First-principles data

- TaReS$_3$Te [P3m1, No. 156]: r²SCAN+D3(BJ)-ATM atomic volume 19.8 A^3/atom
- Ni4In3Al3 [P2/m], +2.4% uniaxial strain along [100]: GGA-PBE (remark: doubtful) ΔE vs. the undeformed cell 4.476 meV/atom
- Mo$_2$HfCN$_2$ [P3m1, No. 156]: PET-OMAD-S (machine-learned potential) lowest zone-centre optic mode frequency (negative when imaginary) 102.2 1/cm
- InScN$_2$ [R3m, No. 160]: WC computed VBM–CBM gap 1.19 eV
- ZnIn$_2$S$_4$ [I$\bar{4}$, No. 82], keeping the ZnGa$_2$S$_4$ lattice: r²SCAN+rVV10 computed VBM–CBM gap 2.18 eV [experiment: unstrained ZnIn2S4 (hexagonal layered, P63mc): band gap = 2.29 eV (powder, UV-Vis diffuse reflectance)]
- Ge$_3$Si [P$\bar{6}$m2, No. 187], +2% axial strain in the [0001] direction: PBE0 computed VBM–CBM gap 1.39 eV
- Pt$_2$Cu$_3$Al$_5$ [P4/mmm, No. 123], under biaxial strain of +0.75% in the (001) plane: PET-OMat-S (machine-learned potential) ΔE vs. the undeformed cell 0.603 meV/atom, average of the two in-plane principal stresses (tension taken as positive) 0.941 GPa
- NbWSe2Te2 [P3m1], -3% biaxial strain in the (0001) plane: LDA density of states within about 0.2 eV of the Fermi energy 0.710 states/eV per atom
- TiNbCSi [R3m, No. 160]: GGA-PBE (remark: doubtful: it includes the strain energy of another functional's geometry) E$_f$ -0.61 eV per atom
- K$_3$Sb$_2$Cl$_9$ [P321, No. 150], under biaxial strain of -3% in the (0001) plane: GGA-PBEsol computed VBM–CBM gap 2.23 eV
- CuCl$_2$, freestanding sheet, both in-plane lattice constants changed by +0.5%: GGA-PBEsol (remark: doubtful) ΔE vs. the undeformed cell 0.215 meV/atom, average in-plane stress (tensile positive) 0.188 N/m
- Ca2TiZrO6 [P4/mmm], at 4 GPa: PET-OMAD-S+D3(BJ) (machine-learned potential) atomic volume 12.0 A^3/atom
- TaWMo2P4 [Pmm2], -0.8% biaxial strain in the (001) plane: GGA-PBE density of states within about 0.2 eV of the Fermi energy 0.379 states/eV per atom, ΔE vs. the undeformed cell 2.753 meV/atom, average of the two in-plane principal stresses (tension taken as positive) -3.619 GPa
- W$_2$Mo$_2$Se$_7$Te [Pm, No. 6]: optB88-vdW (remark: doubtful) conduction-band effective mass 0.77 m₀
- gamma-Si$_3$N$_4$ [Fd$\bar{3}$m, No. 227]: WC E$_f$ -1.31 eV per atom [experiment: formation enthalpy = -776 kJ/mol (powder, oxide melt drop solution calorimetry)]
- BaSrTi$_2$O$_6$ [Pm, No. 6], +0.75% axial strain in the [010] direction: PET-OMAD-S (machine-learned potential) (remark: doubtful: the cells may differ in a second way, such as a distortion that only some of them made, so their differences needn't come from the stated change) ΔE vs. the undeformed cell 0.642 meV/atom, uniaxial stress (tension positive) 1.857 GPa
- BaMnO$_3$ [R3m, No. 160], under biaxial strain of +3% in the (0001) plane: optB88-vdW magnetic moment 0.20 Bohr magnetons per atom
- B2 WMo, +1.5% biaxial strain in (001), no Poisson relaxation: EAM (force field) ΔE vs. the undeformed cell 15.34 meV/atom, average of the two in-plane principal stresses (tension taken as positive) 10.12 GPa
- BaCdF$_2$Cl$_2$ [R$\bar{3}$m, No. 166]: SevenNet-l3i5 (machine-learned potential) atomic volume 26.0 A^3/atom
- zinc-blende BP [F$\bar{4}$3m, No. 216]: HSE06@PBE computed VBM–CBM gap 1.95 eV [experiment: band gap = 2.0 eV (300 K)]
- MgSiN$_2$ [R3m, No. 160]: GW (G0W0@PBE) computed min. direct gap 3.127 eV [experiment: MgSiN2 (Pna21): smallest direct gap = 6.35 eV (film, optical transmittance)]
- ZnSe [F$\bar{4}$3m, No. 216], keeping the ZnS lattice: PBE0@PBE computed VBM–CBM gap 3.88 eV [experiment: unstrained ZnSe (phase not stated): band gap = 2.7 eV (300 K, direct; zincblende and wurtzite not distinguished)]
- wurtzite CuH, under biaxial strain of -2% in the (10$\bar{1}$0) plane: GGA-PBEsol unit cell dimension c 4.409 angstrom, density 6.981 g cm⁻³, mean nearest-neighbor separation 1.708 angstrom, minimum first-shell coordination distance d$_{min}$ of H 1.708 angstrom, longest H–neighbour distance in the first coordination sphere 1.717 angstrom, out-of-plane strain ε$_⊥$ for the (10$\bar{1}$0) orientation 2.603 % [experiment: unstrained CuH (wurtzite (B4), P63mc): density = 6.38 g/cm³; unstrained CuH (wurtzite, P63mc): a = 2.89, c = 4.61 Å (X-ray and neutron diffraction)]
- Cd$_2$Zn$_3$Se$_2$Te$_3$ [R3m, No. 160]: PET-OMAD-S (machine-learned potential) K$_0$ 49 GPa